DFT results

| Formula | Symmetry | Case | experiment | Method | Volume [Å³/atom] |
|---|---|---|---|---|---|
| YSc2N3 (yttrium scandium nitride) | C2/m, #12 | - | - | PET-OMat-S (machine-learned potential) | 12.6 |
| LaTi2SbO6 | Cm, #8 | - | - | SevenNet-l3i5 (machine-learned potential) | 13.0 |
| titanium monosilicide | Cmmm, #65 | -1.5% (001) biaxial strain | - | DFT (PBEsol) | 13.9 |
| YInN2 | P4/mmm | -2% biaxial strain in the (001) plane | - | PET-OMat-S (machine-learned potential) | 13.7 |
| KScZr2O6 (potassium scandium zirconium oxide) | I-42m, #121 | - | - | SevenNet-0 (machine-learned potential) | 13.2 |
| WMoAl10 | P312 | - | - | DFT-LDA | 14.8 |
| praseodymium(III) oxide | P-3m1, #164 | under uniaxial strain of +3% in the [1-100] direction | unstrained Pr2O3 (P321): volume 15.40 Å³/atom (diffraction) | SevenNet-0 (machine-learned potential) | 16.2 |
| Ni-Cu compound NiCu | Cmmm, #65 | - | - | EAM (force field) | 11.6 |
| Ge2Ga2Te5 | P-3m1 | -1.2% biaxial strain in the (0001) plane | - | rev-vdW-DF2 | 26.8 |
| ScVAs3I3 | Pm, #6 | +2.4% (001) biaxial strain | - | PBE+D3(BJ) | 28.4 |
| BaHfCCl | R3m, #160 | - | - | PET-MAD-S 1.6 (machine-learned potential) | 20.6 |
| Hf-Sc-Au-Ga compound HfScAuGa | F-43m, #216 | - | - | DFT (PBEsol) | 18.6 |
| AlAsO4 | P3121 | - | volume 13.68 Å³/atom (diffraction) | SevenNet-0 (machine-learned potential) | 14.5 |
| Li2CdGeS4 | Pmn21, #31 | - | volume 21.10 Å³/atom (296 K, diffraction) | DFT (PBEsol) | 21.1 |
| ordered In0.5Al0.5P0.5As0.5 | Pmm2, #25 | - | - | DFT (PBE) | 24.8 |
| WAsF | P-6m2, #187 | - | - | rev-vdW-DF2 | 15.8 |
| B6N5Sb | Cm, #8 | - | - | rev-vdW-DF2 | 12.4 |
| Al-Cu compound Al2Cu | I4/mmm, #139 | under uniaxial strain of -1% in the [100] direction | unstrained Al2Cu (I4/mcm): volume 14.96 Å³/atom (diffraction) | DFT (PBEsol) | 14.2 |
| YNi2B2C | I4/mmm | -1% biaxial strain in the (001) plane | - | vdW-DF-cx | 10.6 |
| ScAlO3 | Cm | - | ScAlO3 (Pnma): volume 9.30 Å³/atom (293 K, diffraction) | DFT (PBEsol) | 11.1 |
| Ti | P6/mmm | - | Ti (P63/mmc): volume 17.66 Å³/atom (diffraction) | CHGNet 0.3.0 (machine-learned potential) | 17.4 |
| SnCdO2 (tin cadmium oxide) | Cm, #8 | 100% unlike-species pairs, Cm ordering | - | DFT (PBE) | 19.2 |
| ordered Si0.5Ge0.25Sn0.25 | Pmm2, #25 | - | - | DFT (PBEsol) | 23.9 |
| Zr2CSn MAX phase | P63/mmc, #194 | -1.5% (0001) biaxial strain | - | DFT (PBEsol) | 17.3 |
| ordered Hf0.25Zr0.75Si | Pm, #6 | - | - | MACE-MPA-0 (machine-learned potential) | 17.4 |
| Al3As2Sb | P3m1, #156 | -4.5% (11-20) biaxial strain | - | PET-OMat-S+D3(BJ) (machine-learned potential) | 23.5 |
| La-Rh compound La3Rh2 | R-3, #148 | - | - | DFT (PBEsol) | 25.2 |
| Cu2PbTiO4 | I-4m2 | - | - | PET-OMat-S (machine-learned potential) | 13.2 |
| AgNbP2 (silver niobium phosphide) | R-3m, #166 | - | - | PET-OMat-S (machine-learned potential) | 17.1 |
| Cs3AgO (cesium silver oxide) | P63/mmc, #194 | - | - | DFT-LDA | 35.3 |
| CdSc2SnO6 | P-6m2 | - | - | DFT-LDA | 12.6 |
| Mg3ZnO4 | Pmm2 | +0.75% biaxial strain in the (010) plane | - | PET-OMat-S (machine-learned potential) | 11.6 |